* β1-ThK2F6: r²SCAN electronic contribution to the dielectric constant from r2SCAN 2.26
* rock-salt CsF [Fm-3m]: r²SCAN electronic contribution to the dielectric constant from r2SCAN 2.31 [experiment: electronic permittivity 2.16 (293 K)]
* orthorhombic HgTl4SeS2 [Ibam, no. 72]: r²SCAN electronic contribution to the dielectric constant from r2SCAN 12.26
* monoclinic ReNbY2N6 [Pc, no. 7]: r²SCAN electronic contribution to the dielectric constant from r2SCAN 11.75
* trigonal Cu3CsSe2 [P-3m1, no. 164]: r²SCAN electronic contribution to the dielectric constant from r2SCAN 5.30
* LaN [Pnma]: r²SCAN electronic contribution to the dielectric constant from r2SCAN 11.12
* CuAu-I Ga0.5Al0.5As: r²SCAN electronic contribution to the dielectric constant from r2SCAN 9.74
* rhombohedral ReNbLa2N6 [R3, no. 146]: r²SCAN electronic contribution to the dielectric constant from r2SCAN 12.28